First-principles data

compound  space group  experimental value  method  remark  result
Pb<sub>3</sub>S<sub>2</sub>Se  P-3m1, No. 164  -  PET-MAD-S 1.6 (machine-learned potential)  -  shear modulus (Hill average) 25.57 GPa; Young's modulus (Hill average) 66.13 GPa; elastic constant C11 86.37 GPa; elastic constant C12 30.92 GPa; elastic constant C13 43.10 GPa; elastic constant C33 72.70 GPa
HgCd<sub>2</sub>SeTe<sub>2</sub>  Imm2, No. 44  -  PET-MAD-S 1.6+D3(BJ) (machine-learned potential)  -  shear modulus (Hill average) 11.44 GPa; Young's modulus (Hill average) 31.53 GPa
cubic aluminium phosphide  -  -  r2SCAN  -  shear modulus (Hill average) 52.14 GPa; Young's modulus (Hill average) 131.4 GPa; elastic constant C11 138.4 GPa; elastic constant C12 67.60 GPa; elastic constant C44 67.63 GPa; Poisson's ratio (Hill average) 0.260
zinc-blende SiGe  -  -  PBE  -  shear modulus (Hill average) 56.61 GPa; Young's modulus (Hill average) 135.8 GPa; elastic constant C11 132.7 GPa; elastic constant C12 46.52 GPa; elastic constant C44 67.98 GPa; Poisson's ratio (Hill average) 0.199
HgCd<sub>3</sub>SeTe<sub>3</sub>  Cm, No. 8  -  Stillinger-Weber (force field)  -  shear modulus (Hill average) 20.16 GPa; Young's modulus (Hill average) 52.60 GPa; highest zone-centre vibration of the computed cell 227.7 cm⁻¹; energy of mixing from Cd4SeTe3 and Hg4SeTe3 in the Cm structure 0.164 meV/atom; Poisson's ratio (Hill average) 0.305; longitudinal speed of sound in a polycrystal 3.343 km/s
Mo<sub>2</sub>ZrHf<sub>3</sub>N<sub>6</sub>  R3, No. 146  -  SevenNet-0 (machine-learned potential)  -  shear modulus (Hill average) 95.40 GPa; Young's modulus (Hill average) 253.5 GPa; elastic constant C11 342.4 GPa; elastic constant C12 146.7 GPa; elastic constant C13 184.2 GPa; elastic constant C33 592.1 GPa
Ti<sub>2</sub>BC  P2<sub>1</sub>/m, No. 11  -  PET-OMat-S (machine-learned potential)  -  shear modulus (Hill average) 135.2 GPa; Young's modulus (Hill average) 331.8 GPa
SSb<sub>2</sub>SeTe  R3m  -  PET-MAD-S 1.6+D3(BJ) (machine-learned potential)  -  shear modulus (Hill average) 19.70 GPa; Young's modulus (Hill average) 50.21 GPa; elastic constant C11 76.95 GPa; elastic constant C12 26.77 GPa; elastic constant C13 24.26 GPa; elastic constant C33 43.18 GPa
copper indium diselenide (CuInSe<sub>2</sub>)  Pmn2<sub>1</sub>, No. 31  CuInSe2 (I-42d): shear modulus = 21.81 GPa (polycrystal, 295 K, from pulse-echo speeds of sound), Poisson's ratio = 0.35 (polycrystal, 295 K, from pulse-echo speeds of sound); CuInSe2 (chalcopyrite, I-42d): Young's modulus = 68.8 GPa (ultrasound), Debye temperature = 221.9 K; CuInSe2 (diamond-like, I-42d): longitudinal speed of sound = 3.77 km/s (literature experiment), transverse speed of sound = 2.1 km/s (literature experiment)  PET-MAD-S 1.6 (machine-learned potential)  -  shear modulus (Hill average) 19.43 GPa; Young's modulus (Hill average) 52.22 GPa; Poisson's ratio (Hill average) 0.344; longitudinal speed of sound in a polycrystal 3.795 km/s; transverse speed of sound in a polycrystal 1.852 km/s; elastic Debye temperature 212.8 K
Si3C5  P-43m  -  LDA  -  shear modulus (Hill average) 227.2 GPa; Young's modulus (Hill average) 526.1 GPa; energy of mixing from Si and C in the Fd-3m structure 142.2 meV/atom; Poisson's ratio (Hill average) 0.158; Vickers hardness (empirical estimate) 34.30 GPa; longitudinal speed of sound in a polycrystal 13.01 km/s
Cu<sub>4</sub>Ni  R-3m, No. 166  -  EAM (force field)  -  shear modulus (Hill average) 55.18 GPa; Young's modulus (Hill average) 146.9 GPa; elastic constant C11 240.0 GPa; elastic constant C12 106.4 GPa; elastic constant C13 86.04 GPa; elastic constant C33 270.0 GPa
LaYNb2O8  C2  -  MACE-MPA-0+D3(BJ) (machine-learned potential)  -  shear modulus (Hill average) 54.77 GPa; Young's modulus (Hill average) 144.1 GPa
MoCrRe<sub>2</sub>O<sub>12</sub>  I4/mmm, No. 139  -  PET-OMAD-S (machine-learned potential)  -  shear modulus (Hill average) 124.3 GPa; Young's modulus (Hill average) 314.5 GPa; highest zone-centre vibration of the computed cell 1048 cm⁻¹; Poisson's ratio (Hill average) 0.265; longitudinal speed of sound in a polycrystal 8.223 km/s; transverse speed of sound in a polycrystal 4.649 km/s
NbTi<sub>2</sub>ZrB<sub>8</sub>  Cmmm, No. 65  -  PET-OMat-S (machine-learned potential)  -  shear modulus (Hill average) 227.2 GPa; Young's modulus (Hill average) 521.0 GPa; highest zone-centre vibration of the computed cell 881.3 cm⁻¹; energy of mixing from ZrNb3B8 and ZrTi3B8 in the P6/mmm structure -12.07 meV/atom; Poisson's ratio (Hill average) 0.147; longitudinal speed of sound in a polycrystal 9.984 km/s
AgTeSe2  I4/mmm  -  MACE-MPA-0 (machine-learned potential)  -  shear modulus (Hill average) 22.87 GPa; Young's modulus (Hill average) 60.67 GPa; highest zone-centre vibration of the computed cell 132.5 cm⁻¹; Poisson's ratio (Hill average) 0.326; longitudinal speed of sound in a polycrystal 3.610 km/s; transverse speed of sound in a polycrystal 1.833 km/s
Cu2O  Pn-3m  shear modulus = 10.35 GPa (Cu2O type, Hill average from single-crystal elastic constants, ultrasonic pulse), Young's modulus = 30.1 GPa, C11 = 121 GPa, C12 = 100.3 GPa (pulse-echo), C44 = 10.9 GPa (4 K, ultrasonic pulse echo), Poisson's ratio = 0.453 (Cu2O type, 293 K, Hill average from single-crystal elastic constants, ultrasonic pulse)  PBE  -  shear modulus (Hill average) 8.38 GPa; Young's modulus (Hill average) 24.51 GPa; elastic constant C11 124.5 GPa; elastic constant C12 105.4 GPa; elastic constant C44 7.68 GPa; Poisson's ratio (Hill average) 0.464
ZnMgCl<sub>4</sub>  P2/m, No. 10  -  PET-MAD-S 1.6+D3(BJ) (machine-learned potential)  -  shear modulus (Hill average) 15.59 GPa; Young's modulus (Hill average) 39.40 GPa
Sn<sub>2</sub>Ge<sub>3</sub>S<sub>2</sub>Te<sub>3</sub>  Cm, No. 8  -  PET-MAD-S 1.6 (machine-learned potential)  -  shear modulus (Hill average) 19.15 GPa; Young's modulus (Hill average) 47.01 GPa; Poisson's ratio (Hill average) 0.227; longitudinal speed of sound in a polycrystal 3.143 km/s; transverse speed of sound in a polycrystal 1.867 km/s; elastic Debye temperature 204.5 K
Ru<sub>2</sub>BiTiO<sub>6</sub>  R3, No. 146  -  MACE-MPA-0 (machine-learned potential)  -  shear modulus (Hill average) 22.19 GPa; Young's modulus (Hill average) 64.01 GPa; highest zone-centre vibration of the computed cell 555.9 cm⁻¹; Poisson's ratio (Hill average) 0.443; longitudinal speed of sound in a polycrystal 5.260 km/s; transverse speed of sound in a polycrystal 1.688 km/s
Al4In4Te2Se3S3  P3m1  -  MACE-MPA-0+D3(BJ) (machine-learned potential)  -  shear modulus (Hill average) 16.19 GPa; Young's modulus (Hill average) 41.24 GPa; elastic constant C11 64.22 GPa; elastic constant C12 24.79 GPa; elastic constant C13 13.80 GPa; elastic constant C33 46.64 GPa
TiPdSi2  Pmn21  -  MACE-MPA-0 (machine-learned potential)  -  shear modulus (Hill average) 29.81 GPa; Young's modulus (Hill average) 83.53 GPa; Poisson's ratio (Hill average) 0.401; longitudinal speed of sound in a polycrystal 5.424 km/s; transverse speed of sound in a polycrystal 2.203 km/s; elastic Debye temperature 306.5 K
Zr<sub>3</sub>HfN<sub>4</sub>  Pm-3m, No. 221  -  PET-OMat-S (machine-learned potential)  -  shear modulus (Hill average) 131.0 GPa; Young's modulus (Hill average) 333.2 GPa; highest zone-centre vibration of the computed cell 474.4 cm⁻¹; energy of mixing from HfN and ZrN in the Fm-3m structure 0.958 meV/atom; Poisson's ratio (Hill average) 0.272; longitudinal speed of sound in a polycrystal 6.899 km/s
Zn4SnSiO8  F-43m  -  MACE-MPA-0+D3(BJ) (machine-learned potential)  -  shear modulus (Hill average) 46.84 GPa; Young's modulus (Hill average) 128.6 GPa; elastic constant C11 206.1 GPa; elastic constant C12 149.3 GPa; elastic constant C44 65.53 GPa; highest zone-centre vibration of the computed cell 728.3 cm⁻¹
Ga<sub>2</sub>CO  R3m, No. 160  -  MACE-MPA-0 (machine-learned potential)  -  shear modulus (Hill average) 55.94 GPa; Young's modulus (Hill average) 145.6 GPa; elastic constant C11 208.6 GPa; elastic constant C12 90.22 GPa; elastic constant C13 71.33 GPa; elastic constant C33 217.0 GPa
InN  F-43m  -  PBE  -  shear modulus (Hill average) 51.70 GPa; Young's modulus (Hill average) 135.8 GPa; elastic constant C11 159.3 GPa; elastic constant C12 102.6 GPa; elastic constant C44 77.24 GPa; Poisson's ratio (Hill average) 0.314
Al4AsP2Sb  Cm  -  GFN1-xTB (tight binding)  -  shear modulus (Hill average) 18.58 GPa; Young's modulus (Hill average) 50.89 GPa; highest zone-centre vibration of the computed cell 426.4 cm⁻¹; energy of mixing from Al4As3Sb and Al4P3Sb in the Cm structure -13.43 meV/atom
Sn<sub>2</sub>CuAu  Pnnm, No. 58  -  PET-MAD-S 1.6 (machine-learned potential)  -  shear modulus (Hill average) 23.55 GPa; Young's modulus (Hill average) 64.47 GPa
Si<sub>3</sub>Ge  Fmm2, No. 42  -  GFN1-xTB (tight binding)  -  shear modulus (Hill average) 32.07 GPa; Young's modulus (Hill average) 84.22 GPa; Poisson's ratio (Hill average) 0.313; longitudinal speed of sound in a polycrystal 6.548 km/s; transverse speed of sound in a polycrystal 3.416 km/s; elastic Debye temperature 396.2 K
Sc2GeSiO7  Cm  -  SevenNet-0+D3(BJ) (machine-learned potential)  -  shear modulus (Hill average) 56.31 GPa; Young's modulus (Hill average) 149.0 GPa; highest zone-centre vibration of the computed cell 1054 cm⁻¹; Poisson's ratio (Hill average) 0.323; longitudinal speed of sound in a polycrystal 7.549 km/s; transverse speed of sound in a polycrystal 3.863 km/s
Ga<sub>2</sub>AlBNP<sub>3</sub>  Pm, No. 6  -  MACE-MPA-0 (machine-learned potential)  -  shear modulus (Hill average) 39.25 GPa; Young's modulus (Hill average) 100.2 GPa; highest zone-centre vibration of the computed cell 466.0 cm⁻¹; energy of mixing from Ga3BNP3 and Al3BNP3 in the Amm2 structure 13.30 meV/atom; Poisson's ratio (Hill average) 0.277; Vickers hardness (empirical estimate) 5.927 GPa
PtCrTe<sub>4</sub>  P-3m1, No. 164  -  PET-OMat-S (machine-learned potential)  -  shear modulus (Hill average) 17.82 GPa; Young's modulus (Hill average) 46.55 GPa; elastic constant C11 95.15 GPa; elastic constant C12 38.83 GPa; elastic constant C13 28.39 GPa; elastic constant C33 34.68 GPa
AgMg  R-3m, No. 166  -  EAM (force field)  doubtful: it relaxed to a cell whose proportions differ from the given one's by over 8%  shear modulus (Hill average) 19.47 GPa; Young's modulus (Hill average) 53.05 GPa; elastic constant C11 104.5 GPa; elastic constant C12 53.15 GPa; elastic constant C13 39.50 GPa; elastic constant C33 106.6 GPa